DFT results

Within r2SCAN-L, Cu2 La1 Lu1 O6 (R32) (at 8 GPa) is found to have an atomic volume of 10.7 A^3/atom.
Experimentally, CaMgC2O6 (R-3) has a volume of 10.72 Å³/atom (diffraction). Within MACE-MPA-0 (machine-learned potential), dolomite CaMgC2O6 (R-3) is found to have an atomic volume of 11.0 A^3/atom.
Cr2 Ga1 N1 (R3m) was studied in MACE-MPA-0 (machine-learned potential), where its atomic volume equals 10.9 A^3/atom.
Within PET-OMAD-S (machine-learned potential), GeSnSTe (R3m) is found to have an atomic volume of 24.9 A^3/atom.
Within HSE06, ordered Zn0.75Hg0.25S (Pmm2) is found to have an atomic volume of 21.3 A^3/atom.
Co4 Ni3 (I4/mmm) was studied in PBEsol, where its atomic volume equals 10.5 A^3/atom.
In the lab, FeNbF6 (R-3) shows a volume of 14.85 Å³/atom (diffraction). FeNbF6 (Fm-3m) was studied in PBEsol, where its atomic volume equals 15.9 A^3/atom.
When TmIn3 (Pm-3m) is measured, the volume is 22.10 Å³/atom (diffraction). AuCu3-type TmIn3 was studied in SevenNet-l3i5 (machine-learned potential), where its atomic volume equals 24.6 A^3/atom.
Ru6 Si5 Zr1 (Cmmm) was studied in r2SCAN, where its atomic volume equals 13.1 A^3/atom.
Experimentally, C10H12Cl2CuN4O2 (P-1) has a volume of 10.40 Å³/atom (123 K, diffraction). Within rVV10, C10H12Cl2CuN4O2 (P-1) is found to have an atomic volume of 10.1 A^3/atom.
Cd2 S7 Zn5 (R3m) was studied in r2SCAN, where its atomic volume equals 21.2 A^3/atom.
Within r2SCAN, Cr1 Te2 (Pnnm) (+1% biaxial strain in the (001) plane) (remark: not the ground state) is found to have an atomic volume of 25.9 A^3/atom.